Formula  Space group  Case  experiment  Method  Remark  Total magnetic moment per atom [μB/atom]
Cl2 Co1 H4 O2  Immm  -  Cl2 Co1 H4 O2 (C2/m): saturation moment per atom 0.3333 μB (in a saturating field, 4 K, magnetization)  r²SCAN  -  0.33
Ag3 Co1  Pmm2  uniaxial [100] strain of -3%  -  PBEsol  -  0.42
Ni2 Pd1 Pt1  C2/m  -  -  PBE  -  0.51
Al3 Co2 Rh1  P4/mmm  -  -  PBE  -  0.06
MoFe2B4  Immm  -1.5% uniaxial strain along [010], other dimensions held  -  r²SCAN  -  0.28
Mn2 O6 Ti1 Zr1  R3  +1.5% equibiaxial strain in (0001), other strain components zero  -  LAK  -  0.00
Co8 Pd1 Ru1  P2/m  -  -  r²SCAN  -  1.59
Fe1 O9 Re2 Sr3  P63mc  -  -  r²SCAN  -  0.27
VSn3S8  P2/m  -1.6% uniaxial strain along [010]  -  r²SCAN  -  0.08
Ni3 Pt1  Pm-3m  with the lattice vectors of Ni3Fe  unstrained Ni3 Pt1 (Cu3Au type, Pm-3m): saturation moment per atom 0.415 μB (0 K, ordered state)  PBEsol  doubtful  0.49
Al1 Ni2 O6 Sb1  R3  -  -  PBE  -  0.00
Fe1 Mn1 Ni9 Pt1  Amm2  -  -  WC  -  0.99
Co1 Fe1 Pd1  I4mm  -  -  PBE  -  1.64
MoZr2Se6  C2/m  -  -  r²SCAN  not the ground state  0.23
Ca2 Cu1 Mn2 O5  Cmmm  -  -  PBE+U  -  0.00
B2 Fe1 Pd1  Amm2  -  -  PBE  -  0.37
C1 Cr3 N4 Ta2  Amm2  -  -  r²SCAN  -  0.16
CrZrCN  R3m  -1% biaxial strain in the (0001) plane  -  r2SCAN+rVV10  not the ground state  0.68
O6 Ru1 Sn1 Sr2  P4/mmm  under an applied pressure of 5 GPa  -  HSE06  -  0.20
ilmenite-type manganese metastannate  -  -  -  HSE06  -  0.00
F4 Li1 Mn1  Pbcn  -  -  PBE+U  -  0.67
B1 Co1 Fe1  Fmmm  -  -  LDA  -  0.87
Cr1 O6 Pb2 Ti1  P4/mmm  -  -  PBE+rVV10L  -  0.20
VFe3N  P4/mmm  -1.5% biaxial strain in the (110) plane, other dimensions held  -  LDA  -  0.50